BEEF-vdW run on rhombohedral Bi2Te3 finished: formation energy per atom = -0.23 eV/atom; vs lab value: formation enthalpy -79.1 kJ/mol, or -0.164 eV per atom (at 298 K, by electromotive force measurements)
HSEsol run on Na2IrO3 in C2/m finished: total magnetic moment per atom = 0.17 μB/atom
r2SCAN run on Cu12Sb4S13 in I-43m finished: volume per atom = 18.9 Å^3/atom; vs lab value: volume 19.00 Å³/atom (295 K, diffraction)
r2SCAN+rVV10 run on cubic BaZrO3 in Pm-3m (remark: the highest of several) finished: wavenumber of the LO mode at the zone centre = 704 1/cm
r2SCAN run on B1 LiH finished: highest zone-centre mode frequency (LO/TO splitting included) = 1123 1/cm, wavenumber of the LO mode at the zone centre = 1123 1/cm; vs lab value: zone-centre LO phonon 1129 cm⁻¹ (6Li isotope, infrared reflectivity)
PBE0 run on MAX-phase V2GeC finished: lattice constant a = 2.985 Å, c lattice constant = 11.860 Å; vs lab value: a = 3, c = 12.25 Å (MAX phase)
B3LYP run on LaCoGe3 in I4mm finished: θ_Debye = 338 K
r2SCAN run on NiSO4 in Cmcm finished: spin magnetic moment μS on the nickel atom = 1.69 μB; vs lab value: ordered moment 2.1 μB (orthorhombic, for Ni, 4.2 K)